Calculated properties

Task: estimate the DFT (PBE) result for CrFeSb8 in C2/c.
Answer: maximum site-projected spin moment 2.760 μ_B

Task: estimate the GFN1-xTB (tight binding) result for Ti9Nb in P-6m2 (at 10 GPa).
Answer: mean atomic volume 16.2 Å³ per atom

Task: estimate the r2SCAN meta-GGA result for CoNi3 in R-3m.
Answer: net magnetic moment μ 0.98 μB per atom
In experiments on Co0.25Ni0.75 (alloy, Fm-3m), the saturation moment per atom is 0.89 μB.

Task: estimate the Stillinger-Weber (force field) result for Cd2Zn2Se3Te in Pmm2.
Answer: wavenumber of the lowest-lying optical phonon at the Brillouin zone centre (negative if imaginary) 65.25 cm-1

Task: estimate the rev-vdW-DF2 result for GeSi2C2 in R3m (at 6 GPa).
Answer: mean atomic volume 12.2 Å³ per atom

Q: What does DFT (PBE) give for TaNiAl2 in I4/mmm (at 4.5 GPa)?
A: The mean atomic volume is 14.4 Å³ per atom.

Task: estimate the PBE+D3 result for ordered AlP0.5As0.5 in P3m1.
Answer: mean atomic volume 21.9 Å³ per atom

Q: What does r2SCAN meta-GGA give for ordered W0.25Mo0.75 in C2/m (-1.5% biaxial strain in the (010) plane, other dimensions held)?
A: The average nearest-neighbor distance is 2.695 angstrom, the shortest bond length from Mo to its first coordination sphere is 2.695 angstrom and the distance from Mo to its farthest first-shell neighbor is 2.723 angstrom.

Q: What does DFT (PBE) give for YNi2P2 in I4/mmm?
A: The unit-cell parameter a is 3.879 angstrom, the lattice parameter c is 9.403 angstrom, the mass density is 6.295 g cm⁻³ and the average nearest-neighbor distance is 2.416 angstrom.
When it is measured, a = 3.859, c = 9.332 Å (powder).

Q: What does DFT (PBEsol) give for bcc molybdenum?
A: The mass density is 10.38 g cm⁻³, the average nearest-neighbor distance is 2.711 angstrom, the unit-cell parameter a is 3.131 angstrom and the average distance from the Mo site to its 8 nearest neighbors is 2.711 angstrom.
In experiments on it, the density is 10.2 g/cm³ (bcc, 298 K) and a = 3.147 Å (body-centred cubic).

Task: estimate the DFT (PBE) result for PtPdCo2Ge4 in Pm.
Answer: average distance from the Co site to its 10 nearest neighbors 2.666 angstrom

Q: What does MACE-MPA-0 (machine-learned potential) give for Ag2AuSn in F-43m?
A: The wavenumber of the lowest-lying optical phonon at the Brillouin zone centre (negative if imaginary) is 72.42 cm-1.

Task: estimate the DFT (PBE) result for InBSbAs in P3m1.
Answer: N(E) within ~0.2 eV of E_F 0.406 states/eV per atom and mean Fermi velocity ⟨v_F⟩ 7.519 10⁵ m/s

Task: estimate the DFT (PBE) result for cubic CaMoO3.
Answer: mean atomic volume 12.4 Å³ per atom
Experiment gives CaMoO3 (Pnma) a volume of 11.84 Å³/atom (diffraction).

Q: What does DFT (PBEsol) give for Zr2CN in P4/mmm (+3% biaxial strain in the (100) plane, other dimensions held)?
A: The theoretical VBM–CBM gap is 0.00 eV.

Task: estimate the PBE+D3(BJ) result for AlSbP2Br2 in P2/m (at 4 GPa).
Answer: N(E) within ~0.2 eV of E_F 0.226 states/eV per atom

Task: estimate the PET-OMAD-S+D3(BJ) (machine-learned potential) result for ScAlO3 in R32 (+1% biaxial strain in the (0001) plane).
Answer: mean atomic volume 10.0 Å³ per atom
As measured, unstrained ScAlO3 (Pnma) has a volume of 9.30 Å³/atom (diffraction).

Task: estimate the DFT (PBE) result for V6SnSb in Pm-3 (+1% biaxial strain in the (110) plane).
Answer: mean atomic volume 15.3 Å³ per atom

Task: estimate the SevenNet-0 (machine-learned potential) result for Li4In2GaAs in R-3m (+0.8% uniaxial strain along [11-20]).
Answer: mean atomic volume 17.9 Å³ per atom

Task: estimate the MACE-MPA-0 (machine-learned potential) result for strontium copper tellurate in Fm-3m.
Answer: B_0 116 GPa

Task: estimate the rSCAN result for a 2D sheet of platinum(IV) sulfide (+1.2% biaxial strain in its plane) (remark: without LO-TO splitting).
Answer: maximum zone-center phonon frequency (no LO-TO splitting) 332 cm-1

Task: estimate the revPBE+D3(BJ) result for Cu2ZnSnS4 in I-42m (+0.8% uniaxial strain along [001]).
Answer: strain energy per atom 0.192 meV per atom and tension-positive uniaxial stress 0.397 GPa

Q: What does DFT (PBEsol) give for Y2InGaO6 in R3?
A: The theoretical direct band gap is 3.623 eV.

Task: estimate the DFT-LDA result for InAlB2As4 in R3m (remark: doubtful: it includes the strain energy of another functional's geometry).
Answer: ΔE_f 0.10 eV atom⁻¹

Task: estimate the revPBE result for strontium aluminum tantalate in P4/mmm (+3.6% shear strain between [001] and [100]) (remark: doubtful).
Answer: effective mass of electrons 0.43 mₑ

Task: estimate the r2SCAN meta-GGA result for CoNiGeSi in P21 (-1.5% biaxial strain in the (010) plane).
Answer: N(E) within ~0.2 eV of E_F 0.425 states/eV per atom

Q: What does MACE-MPA-0 (machine-learned potential) give for BaCaC2O6 in R-3m?
A: The wavenumber of the lowest-lying optical phonon at the Brillouin zone centre (negative if imaginary) is -100.1 cm-1.

Q: What does HSE06@PBE give for In2AlAs3 in P3m1 (on the lattice of In2AlP3)?
A: The theoretical VBM–CBM gap is 1.58 eV.

Task: estimate the HSE06 hybrid DFT result for a sheet of HfZrN2Br2 (remark: doubtful).
Answer: electron affinity χ 4.05 eV

Q: What does TPSS give for ordered Sn0.5Si0.5O2 in Pc (+2% biaxial strain in the (001) plane, other dimensions held)?
A: The theoretical direct band gap is 2.575 eV.

Task: estimate the PET-OMat-S (machine-learned potential) result for rock-salt lutetium monotelluride (remark: without LO-TO splitting).
Answer: maximum zone-center phonon frequency (no LO-TO splitting) 142 cm-1

Task: estimate the DFT-LDA result for wurtzite AlAs in P63mc.
Answer: C33 154.2 GPa, C44 32.26 GPa, ν_H 0.276, Vickers hardness H_V from an empirical formula 6.008 GPa, longitudinal wave speed c_L in a polycrystal 5.821 km s⁻¹ and transverse elastic wave velocity in the polycrystal 3.238 km s⁻¹
Experiment gives AlAs (F-43m) a longitudinal speed of sound of 5.7 km/s (approximate, derived from GaAs/AlAs superlattice line frequencies with elastic model, along growth axis, Raman folded acoustic phonons). Experiment gives AlAs (sphalerite, F-43m) a microindentation hardness of 5 GPa (50 g load). Experiment gives AlAs (zincblende, F-43m) a Poisson's ratio of 0.3.